GaB3N2P2 (Pmm2) / rVV10 / d_max from P to its first coordination shell: 2.039 Å
Cs2TaNbO6 (Pmm2, #25) / PBE / G_H: 29.69 GPa / Young's modulus E in the Hill approximation: 77.25 GPa / ν_VRH: 0.301 / longitudinal wave velocity of the polycrystalline aggregate: 4.289 km s⁻¹ / transverse wave speed c_T in a polycrystalline solid: 2.289 km s⁻¹
VReSe2S2, sheet, -0.5% uniaxial strain in its plane, at right angles to a shortest lattice vector / PBE (remark: doubtful) / ionization potential: 5.35 eV
tetragonal PbTiO3 (P4mm, #99), under uniaxial strain of +1.6% in the [110] direction / PBEsol / volume: 12.5 A^3/atom; vs measured: unstrained PbTiO3 (P4mm): volume 12.63 Å³/atom (diffraction)
Cd2PI (P3m1, #156), under uniaxial strain of +3% in the [11-20] direction / PBEsol / mean transverse normal strain: -1.014 %
Fe3Ge2 (P-6m2, #187) / PBEsol / single-crystal elastic constant C13: 72.20 GPa / single-crystal elastic constant C33: 348.4 GPa / single-crystal elastic constant C44: 66.58 GPa / max. atomic spin moment m_s: 2.021 μ_B / ν_VRH: 0.298 / longitudinal wave velocity of the polycrystalline aggregate: 5.800 km s⁻¹
Zr3HfO8 (Amm2, #38), under uniaxial strain of -2% in the [100] direction / PBE / hole effective mass m_h* harmonically averaged over directions: 1.287 m₀ / total energy per atom referenced to zero strain: 3.170 meV atom⁻¹ / stress along the uniaxial loading direction (positive for tension): -4.309 GPa
Y2C2IBr, two-dimensional crystal, -3% in-plane uniaxial strain perpendicular to the shortest lattice vector / PBE / total energy per atom referenced to zero strain: 4.201 meV atom⁻¹ / uniaxial stress (tension positive): -1.669 N/m
Sr2TiNbO6 (P4/mmm) / SevenNet-0 (machine-learned potential) (remark: without LO-TO splitting) / highest-frequency Γ mode without LO–TO splitting: 582 cm⁻¹
Co3NiSi4 (R3), +2% biaxial strain in the (11-20) plane / PET-OMAD-S (machine-learned potential) / total energy per atom referenced to zero strain: 10.28 meV atom⁻¹ / mean in-plane stress σ_∥ (positive = tensile): 7.518 GPa
InFeO3 (R3c, #161), FM spin arrangement / LDA (remark: doubtful) / net spin moment: 0.20 μB per atom
AlGaB4N6 (Pm, #6), -3% (001) biaxial strain / r²SCAN / volume: 7.1 A^3/atom
Mo2Al2Cu (I4mm) / r²SCAN / density of states N(E) averaged over approximately E_F ± 0.2 eV: 0.578 states/eV per atom
KLiTaNbO6 (C2, #5) / PBE / volume: 14.3 A^3/atom
W2MoSi6 (Fmmm, #69), under uniaxial strain of -0.8% in the [010] direction / PET-OMAD-S (machine-learned potential) / volume: 13.3 A^3/atom
Sc2BiAlO6 (R3, #146) / PBE / electron band mass: 0.79 m₀
HgZn5S4Se2 (Cm, #8) / PBEsol (remark: doubtful: it includes the strain energy of another functional's geometry) / ΔE_f: -0.64 eV atom⁻¹
TaVRu2 (P4/mmm, #123) / LDA / computed bandgap: 0.00 eV
Pb2In (I4/mmm, #139) / PBEsol / lattice parameter a: 4.015 Å / cell length c: 10.66 Å / ρ: 10.23 g/cm3 / avg. NN distance r_NN: 3.322 Å
Sn2CSe6 (C222, #21), P = 1.5 GPa / LAK / computed E_g (direct): 0.210 eV
InGaP2 (P3m1), -3% biaxial strain in the (0001) plane / PBEsol / total energy per atom referenced to zero strain: 21.35 meV atom⁻¹ / mean in-plane stress σ_∥ (positive = tensile): -5.242 GPa
WMoS2Se2 (Pm, #6), -0.5% (001) biaxial strain / GFN1-xTB (tight binding) / volume: 18.1 A^3/atom
Hf4Ti2SiGeO16 (P-4m2, #115) / PBEsol / volume: 11.6 A^3/atom
HfZr2NbO8 (Cm) / LDA (remark: doubtful: it includes the strain energy of another functional's geometry) / ΔE_f: -3.54 eV atom⁻¹